Computed values

| Compound | Symmetry | Case | Functional | Result | experiment |
|---|---|---|---|---|---|
| TbWC2 | Pnma | - | r2SCAN, from the Fermi surface | mean intraband plasma frequency 3.17 eV | - |
| Mg3NF3 | Pm-3m | - | r2SCAN | E_f -2.81 eV atom⁻¹ | - |
| TiAu2Zn | P4/mmm | - | r2SCAN | E_f -0.38 eV atom⁻¹ | - |
| KNaCa2(BO3)2 | P-6 | - | r2SCAN | ε∞ 2.69; wavenumber of the softest optical phonon 75 cm⁻¹; highest Γ-point phonon frequency including LO–TO splitting 1347 cm⁻¹; 1/ε∞ − 1/ε_0 0.262 | - |
| MgRh2In | Fm-3m | - | r2SCAN | E_f -0.60 eV atom⁻¹ | - |
| Mg2Ni3Si Laves phase | - | - | r2SCAN | magnetic moment 0.00 μB per atom | - |
| thallium indium diselenide | R3m | temperature: 600, carriers: electrons, doping: 19 | phonons at Γ and the response to a field (r2SCAN+rVV10) | low-frequency dielectric constant used as input to AMSET 32.0; effective polar optical phonon energy 19 meV | - |
| Cs2MgMnCl6 | Fm-3m | kelvin: 600 | PBEsol+DMFT on the frontier bands at 600 K, paramagnetic | paramagnetic gap from DMFT on the frontier bands 5.6 eV; paramagnetic-state persistent on-site moment (one Cartesian component) from dynamical mean-field theory on the frontier bands 5 μB; instantaneous local moment √⟨m_z²⟩ from DMFT for the frontier bands 5 μB | - |
| rhombohedral potassium iodate | - | - | HSE06 | computed bandgap 3.63 eV | KIO3 (P1): optical gap 4.02 eV (single crystal, 298 K, optical absorption edge) |
| SrRh4Ge6 | P-6m2 | wavelength: 633, thickness: 10 | PBEsol | lowest plasma energy ħω_p over all polarisations 2.10 eV; reflectance (633 nm) 56 %; plasmonic quality factor −ε1/ε2 at 633 nm 0.11; CIE L* 76; a* (CIE 1976 L*a*b*) 7; CIELAB yellow-blue coordinate b* 6 | - |
| SrCuPF | P4/nmm | - | PBEsol | intermediate-to-minimum plasma frequency ratio 12.7 | - |
| Li2PdCl6 | P-31m | - | r2SCAN+rVV10 | E_f -1.20 eV atom⁻¹ | - |
| cadmium metaarsenate | P-31m | - | HSE06 | volume per atom 11.1 Å³/atom | volume 10.91 Å³/atom (293 K, diffraction) |
| delafossite silver chromite | R-3m | - | r2SCAN+U+rVV10, averaged at 300 K | avg. mh* 2.35 m_e | - |
| BaBi3 | Pm-3m | - | r2SCAN, from the Fermi surface | mean intraband plasma frequency 6.28 eV | - |
| Tl2SrSe2 | R-3m | - | r2SCAN+rVV10 | electron effective mass 0.47 m_e | - |
| PdGeS3 | C2/m | - | HSE06 | computed lowest direct bandgap 2.53 eV | - |
| BaCu2Sb2 | P4/nmm | - | r2SCAN+rVV10 | crystal density 7.26 g cm⁻³; energy relative to competing phases -15 meV/atom; cohesive energy (E_coh) 3.77 eV atom⁻¹; density of states at the Fermi level 0.31 per eV per atom | - |
| SrTl3 | Pm-3m | - | r2SCAN | E_f -0.31 eV atom⁻¹ | - |
| TlReO4 | Pnma | - | r2SCAN+rVV10 | crystal density 7.43 g cm⁻³; energy relative to competing phases 6 meV/atom; cohesive energy (E_coh) 5.28 eV atom⁻¹ | TlReO4 (phase not stated): density 6.89 g/cm³ |
| alpha-sodium tetraborate | - | - | r2SCAN+rVV10 | magnetic moment 0.00 μB per atom | - |
| Na2LuAgO3 | P4/mmm | - | r2SCAN | volume per atom 13.3 Å³/atom | - |
| perovskite MgCoH3 | - | - | r2SCAN | maximum on-site magnetic moment 1.14 μB; μ0M 0.00 T; ferromagnetic stabilization energy relative to the lowest competing magnetic order -208 meV per magnetic atom | - |
| Cs2PbGeCl6 | R3 | - | r2SCAN | E_f -1.64 eV atom⁻¹ | - |